Mg4 O7 Zn3 (space group No. 166), biaxially strained by -1% in the (0001) plane by LDA -> hole eff. mass (directional harmonic avg.) 1.147 mₑ
C4H5N3O5 (space group P-1), +1.5% biaxial strain in the (001) plane by r2SCAN+D4 -> calculated direct band gap 2.962 eV
Co3 Ni4 (space group No. 146) by WC (remark: doubtful: it includes the strain energy of another functional's geometry) -> ΔE_f 0.00 eV atom⁻¹
Br7 Cl1 Cr2 (space group No. 8), lattice parameters set to Mo2Br7Cl values by rVV10 -> net spin moment 0.41 μB per atom
Mn1 O4 Zr1 (space group No. 14), at 1.5 gigapascals by AK13 -> highest spin moment of any atom 2.912 Bohr magnetons
Hf3NbN4 (space group Fmmm) by r²SCAN -> ΔE_f -1.81 eV atom⁻¹
Ge1 Pt2 Sn1 (space group No. 38) by HSE12 (remark: doubtful: it includes the strain energy of another functional's geometry) -> energy relative to the ordered Pmmn structure 35.53 meV/atom
BeZnPb2As4 (space group Ama2) by r²SCAN -> energy relative to the ordered I-42m structure 14.84 meV/atom
C14H8N2 (space group No. 4) by LDA (remark: doubtful: this method may have relaxed the cell to another structure than the given one) -> hole eff. mass (directional harmonic avg.) 3.046 mₑ
Hf3 S8 Zr1 (space group No. 166) by rev-vdW-DF2 -> atomic volume 22.7 Å3/atom
Pb2SiS4 (space group P21/m) by PET-OMat-S (machine-learned potential) -> softest optical mode frequency at q = 0 (negative if unstable) -72.12 1/cm
gamma′-AlCo3 by SCAN -> average DOS within approximately ±0.2 eV of the Fermi level 0.412 states/eV per atom, Fermi velocity averaged over the Fermi surface 3.173 10⁵ m/s, spin polarization near the Fermi level -19.05 %, highest spin moment of any atom 1.514 Bohr magnetons
C1 Ga2 Ge1 Ti4 (space group No. 164) by LAK (remark: doubtful: it includes the strain energy of another functional's geometry) -> ΔE_f -0.51 eV atom⁻¹
Cl1 O6 Rh1 Sr1 (space group No. 149) by HSE (remark: doubtful: two programs disagree under PBEsol) -> calculated direct band gap 3.509 eV
Al4 As5 In2 P1 (space group No. 156), lattice parameters set to Ga2Al4As5P values by r²SCAN -> mean distance to the closest neighbouring atom 2.415 Å, mean distance between the indium site and the 4 closest atoms 2.521 Å
Hf2 O8 Ti1 V1 (space group No. 25), under uniaxial strain of +1.6% in the [010] direction by GGA-PBEsol -> atomic volume 12.4 Å3/atom
Ba2AlSnP (space group P21/m) by SG4 -> ΔE_f -0.73 eV atom⁻¹
mawsonite Cu6Fe2SnS8 by GGA-PBEsol (remark: not the ground state) -> average DOS within approximately ±0.4 eV of the Fermi level 0.460 states/eV per atom, spin polarization near the Fermi level 21.66 %, highest spin moment of any atom 2.169 Bohr magnetons
Al5 Nb1 Pt2 (space group No. 139) by HSE -> softest optical mode frequency at q = 0 (negative if unstable) 84.92 1/cm
Cu1 Fe2 Si1 (space group No. 225) by GGA-PBEsol -> net spin moment 0.60 μB per atom
As2 Ba3 S8 (space group No. 164), biaxially strained by +1.5% in the (0001) plane by HSE -> calculated electronic band gap 2.39 eV
Cl6 Ge1 Sr1 (space group No. 225) by rev-vdW-DF2 -> electron effective mass m* 0.45 mₑ
Ca8 Co1 (space group No. 225) by PET-OMat-S (machine-learned potential) -> bulk modulus K 20 GPa
Ba4RuAu (space group C2/m) by MACE-MPA-0 (machine-learned potential) -> atomic volume 45.9 Å3/atom
Pb3 Se4 Sn1 (space group No. 65) by HSE -> calculated electronic band gap 0.38 eV
Bi2 O6 Zn1 (space group No. 5) by LDA (remark: doubtful: it includes the strain energy of another functional's geometry) -> ΔE_f -1.17 eV atom⁻¹
antiperovskite Sc3InN, biaxially strained by +2.4% in the (111) plane by GGA-PBEsol -> atomic volume 17.9 Å3/atom; vs measured: unstrained Sc3InN (Pm-3m): volume 17.60 Å³/atom (diffraction)
MgPb4Zn2Te7 (space group Imm2) by GGA-PBEsol -> calculated electronic band gap 0.27 eV
Ce1 Mg1 Ni2 P2 (space group No. 164) by GGA-PBEsol -> softest optical mode frequency at q = 0 (negative if unstable) 80.60 1/cm
Al2 Cu3 Sn1 (space group No. 38), lattice parameters set to Cu3In2Sn values by r²SCAN -> average DOS within approximately ±0.2 eV of the Fermi level 0.359 states/eV per atom
S1 Sc2 Te2 (space group No. 166) by r2SCAN+D3(BJ) -> ΔE_f -1.64 eV atom⁻¹
S1 Se1 Te1 Zn3 (space group No. 44) by MACE-MPA-0 (machine-learned potential) -> G_Hill 22.44 GPa, Young's modulus E in the Hill approximation 58.88 GPa, polycrystalline Poisson's ratio ν (Hill average) 0.312, aggregate compressional wave velocity V_P 4.085 km/s, speed of sound (shear waves, polycrystal) 2.135 km/s, Debye temperature Θ_D from the average sound velocity 245.0 K